First-principles data

r2SCAN run on Nb2CN (Pmm2), neutral Nb vacancy (next to 2 C and 4 N), 32-atom cell finished: N(E) within ~0.4 eV of EF = 0.476 states/eV per atom
MACE-MPA-0 (machine-learned potential) run on thiospinel copper cobalt sulfide finished: ΔHf = -0.41 eV atom⁻¹
PBEsol run on ordered Hf0.5Ti0.5O2 (P21/m, No. 11), H_i⁰, 24-atom cell, chemical potentials of the pure elements (remark: doubtful: it includes the strain energy of another functional's geometry) finished: energy of formation = 1.21 eV
r2SCAN+rVV10 run on α-molybdenum ditelluride, Va_Te⁰, supercell of 24 atoms finished: calculated widest gap in the density of states around EF = 0.211 eV, calculated HOMO-LUMO gap = 0.211 eV; vs measured: undoped MoTe2 (2H, P63/mmc): band gap = 0.88 eV (300 K, infrared measurement at ambient conditions)
LDA (VWN) run on Mo (Im-3m), (111) surface, 7.3 Å film finished: N(E) within ~0.2 eV of EF = 0.989 states/eV per atom
PBE run on YSc5In2N8 (R3m, No. 160), C_N (site 7 of 8), 1/24 substitution finished: calculated widest gap in the density of states around EF = 0.600 eV, calculated HOMO-LUMO gap = 0.000 eV
PW91 run on Ruddlesden-Popper barium orthostannate finished: calculated bandgap = 3.16 eV
GFN1-xTB (tight binding) run on face-centered cubic palladium, Pd_i⁰, 27-atom cell, chemical potentials of the pure elements finished: energy of formation = 3.55 eV
RPBE run on wurtzite indium arsenide, (10-10) face, 3.7 Å thick finished: ionisation energy = 4.83 eV; vs measured: InAs (F-43m): ionisation energy = 5.31 eV (photothreshold)
PBEsol run on pyrite-type platinum dibismuthide, (001) face, 10.1 Å thick finished: E_surf = 0.62 J/m^2
PBE run on alpha-PbO2-type germanium dioxide, (010) face, 8.1 Å thick finished: calculated bandgap = 1.28 eV; vs measured: bulk GeO2 (rutile, P42/mnm): band gap = 4.68 eV
PBEsol run on Ba2ZrSnO6 (I4/m, No. 87) finished: unit-cell parameter a = 5.869 Å, c-axis length = 8.301 Å
PBEsol run on Sn2GeSi (P3m1) finished: unit-cell parameter a = 4.253 Å, c-axis length = 14.13 Å
PBEsol run on SnAl2 (P6222, No. 180), (0001) face, 13.0 Å thick finished: E_surf = 0.55 J/m^2
PBE run on B2 iron rhodium (Pm-3m, No. 221) finished: atomic volume = 13.6 Å³ per atom; vs measured: volume = 13.41 Å³/atom (diffraction)
r2SCAN run on NiMoP2 (P63/mmc, No. 194), (10-10) face, 14.5 Å thick finished: N(E) within ~0.2 eV of EF = 0.415 states/eV per atom
r2SCAN run on PdSeS (P21/c, No. 14), Se_Pd⁰ (site 1 of 2), supercell of 24 atoms finished: calculated HOMO-LUMO gap = 0.022 eV
PBEsol run on tungsten disulfide, isolated sheet finished: calculated widest gap in the density of states around EF = 1.811 eV, calculated HOMO-LUMO gap = 1.811 eV
PBEsol run on β-tin-type indium antimonide (I-4m2, No. 119), (100) face, 14.5 Å thick finished: average nearest-neighbor distance ⟨dNN⟩ = 2.982 Å, height difference between the highest and lowest nuclei in the film = 12.04 Å, smallest interatomic separation = 2.947 Å
PBEsol run on BeGeAs2 (R3m), Si substituting for Ge, 1 in 7 finished: N(E) within ~0.4 eV of EF = 0.073 states/eV per atom
PBE run on B2 CoFe (Pm-3m, No. 221), (110) face, 8.0 Å thick finished: magnetization M = 2.28 μB per atom
r2SCAN+D3(BJ) run on WMoVS6 (Cm), sheet, 2 layers finished: calculated bandgap = 0.00 eV
PBE run on cinnabar-type HgSe (P3121), (10-10) surface, 9.8 Å film (remark: doubtful: it includes the strain energy of another functional's geometry) finished: E_surf = 0.21 J/m^2
PBEsol run on ordered Sn0.25Si0.75O2 (Cmmm, No. 65), Ge_Si (site 2 of 2), 1/6 substitution finished: calculated widest gap in the density of states around EF = 2.857 eV, calculated HOMO-LUMO gap = 2.857 eV
PBEsol run on Nb6BiSb (Pm-3), neutral Bi-on-Nb antisite, 32-atom cell finished: N(E) within ~0.4 eV of EF = 0.621 states/eV per atom
r2SCAN run on rutile hafnium oxide, (001) face, 6.4 Å thick finished: ionisation energy = 6.72 eV
PBEsol run on LiTiO2, slab model of the (001) surface, thickness ≈ 8 Å, Fe substituted for the outermost Ti finished: work function = 3.57 eV
PBE run on Li2BaSi (Pmmn, No. 59), (100) face, 4.7 Å thick finished: calculated lowest direct bandgap = 0.528 eV
PBEsol run on PdNiSi2 (Pmn21, No. 31) finished: Debye temperature from elastic constants = 446.2 K
PBEsol run on CsRbH2 (P4/mmm) finished: atomic volume = 28.7 Å³ per atom
PBE run on ordered Ge0.25Si0.75 (R3m, No. 160), (11-20) face, H-terminated 5.9 Å slab finished: EA = 3.33 eV
r2SCAN run on TiTaRu2 (P4/mmm, No. 123), (110) face, 4.3 Å thick (remark: doubtful) finished: N(E) within ~0.2 eV of EF = 0.764 states/eV per atom